Computed values

Mg3Zn3P4 (P-43m); revPBE; calculated VBM–CBM gap: 0.83 eV
Sb2Te3 (R-3m); rev-vdW-DF2; V/N: 33.9 Å^3/atom; vs lab value: volume = 31.24 Å³/atom (diffraction)
Sn2GeSi2 (Imm2), +2.4% uniaxial strain along [100]; DFT (r2SCAN); calculated VBM–CBM gap: 0.00 eV
Eu2SeTe (R-3m); DFT (PBE); V/N: 31.3 Å^3/atom
SnSi3C2Ge2 (Cm), biaxial ε∥ = +1%, (010) plane; PET-OMAD-S (machine-learned potential); V/N: 16.0 Å^3/atom
LaTi2RuO6 (Cm); DFT (PBEsol); average nearest-neighbor distance at the 2-coordinate Ru site: 2.254 Å
hcp K (P63/mmc); MACE-MPA-0 (machine-learned potential); compression modulus: 3 GPa; vs lab value: K (phase not stated): bulk modulus = 3.3 GPa (single crystal, 295 K, from cubic single-crystal elastic constants)
MnI2, free-standing 2D crystal, same cell size and shape as CrI2; WC (remark: doubtful); orientationally averaged effective hole mass (harmonic average): 0.502 m0
Mg5Cd2O7 (C2/m), biaxial ε∥ = -1%, (001) plane; hybrid DFT (HSE06); calculated lowest direct bandgap: 4.145 eV
Cs2PbGeI6 (Fm-3m), +1% biaxial strain in the (001) plane; DFT (PBEsol); electron effective mass: 0.12 m0
SnSi5 (P-3m1); DFT (LDA) (remark: without LO-TO splitting); top zone-centre optical mode: 493 cm-1
Ag2CeYSe4 (C2/m); DFT (PBEsol); highest spin magnetic moment among all atomic sites: 0.933 Bohr magnetons
Sb2SeTe2 (R3m); DFT (LDA); elastic stiffness constant C33: 68.35 GPa; elastic stiffness constant C44: 45.98 GPa; Voigt-Reuss-Hill Poisson ratio ν_VRH: 0.255
Pr2CN2O2 (P-3m1), +1.5% [11-20] uniaxial strain, lateral dimensions fixed; DFT (PBEsol); average nearest-neighbor distance ⟨dNN⟩: 1.854 Å; minimum first-shell distance around Pr: 2.316 Å; distance from Pr to its farthest first-shell neighbor: 2.330 Å
Au2Ag2SnSb (Pmm2); MACE-MPA-0 (machine-learned potential) (remark: without LO-TO splitting); top zone-centre optical mode: 139 cm-1
V4ZrN5 (R-3m); PET-OMat-S (machine-learned potential); elastic stiffness constant C44: 168.3 GPa; Voigt-Reuss-Hill Poisson ratio ν_VRH: 0.311; longitudinal sound speed in the polycrystalline material: 8.085 km/s; transverse sound velocity vt of the polycrystalline aggregate: 4.236 km/s; Debye characteristic temperature from elastic data: 667.7 K